Calculated properties

When neutral Ag_i in 4H-Ag (P63/mmc) (pure-element reservoirs, 36-atom supercell) is calculated with PBEsol (remark: doubtful), the energy of formation is 3.94 eV.

We ran optB88-vdW on an isolated sheet of rhombohedral Sb2SnTe4 (R-3m) (1 monolayer) and found that its energy of cleavage is 0.38 J/m2.

We ran PBE on the (11-20) surface of CdHgS2 (P3m1) (4.2 Å film) and found that its IP is 5.92 eV.

We ran PBE+rVV10L on the (010) facet of orthorhombic As2CdRbY (Cmc21) (15.0 Å thick) and found that its IP is 3.51 eV.

When S_N (site 3 of 4) in α-N4Si3 (substituted fraction x = 1/16) is calculated with PBE, the lattice parameter a is 7.867 angstrom, the lattice parameter c is 5.749 angstrom, the mean dopant-site bond length (CN = 3) is 2.214 angstrom and the per-atom volume change ΔV/V0 is 3.369 %.

We ran r²SCAN on the (010) facet of wolframite-type O4ScTa (5.7 Å thick) and found that its electron affinity (EA) is 2.95 eV.

When the (001) facet of rock salt CTa (Fm-3m) (4.5 Å thick) is calculated with MS2, the density of states within about 0.2 eV of the Fermi energy is 0.351 states/eV per atom.

We ran RPBE+D3 on SnGeSi2O8 (P1) and found that its effective mass of electrons is 0.70 m0.

We ran PBEsol on the (11-20) facet of rhombohedral AlBiGaSb (R3m) (9.0 Å thick) and found that its electron affinity (EA) is 3.92 eV.

When monoclinic AlGa2Li3S6 (C2/m) is calculated with SevenNet-0 (machine-learned potential), the formation energy per atom is -0.99 eV atom⁻¹.

We ran r²SCAN on the (10-10) facet of wurtzite CdS (10.7 Å thick) and found that its electron affinity (EA) is 4.32 eV. Experimentally, CdS (P63mc) has an electron affinity of 4.8 eV (single crystal, photoemission).

We ran r²SCAN on Br_O (site 1 of 4) in monoclinic Lu2NbO8Ta (P2) (substituted fraction x = 1/16) and found that its calculated largest gap near EF is 3.212 eV and its calculated energy gap between occupied and unoccupied states is 0.768 eV.

When the (0001) facet of rhombohedral Sb (18.4 Å thick) is calculated with PBE+D4 (remark: doubtful: it includes the strain energy of another functional's geometry), the specific surface energy is 0.39 J/m2.

We ran LDA on an isolated sheet of rhombohedral BiS3Sb (R3m) (2 monolayers) and found that its energy of cleavage is 0.32 J/m2.

We ran LAK on neutral Ta_Sn (site 1 of 2) in monoclinic Se8Sn3Ta (P2/m) (24-atom simulation cell) and found that its density of states within about 0.4 eV of the Fermi energy is 0.261 states/eV per atom.

We ran PBEsol on Sn_Bi (site 1 of 3) in a sheet of Bi3SbSe3Te3 (substituted fraction x = 1/6) and found that its lattice parameter a is 4.176 angstrom, its lattice parameter b is 7.250 angstrom, its thickness between the outermost atoms is 7.427 angstrom, its mean dopant-site bond length (CN = 6) is 2.953 angstrom and its relative change in area per atom is -0.632 %.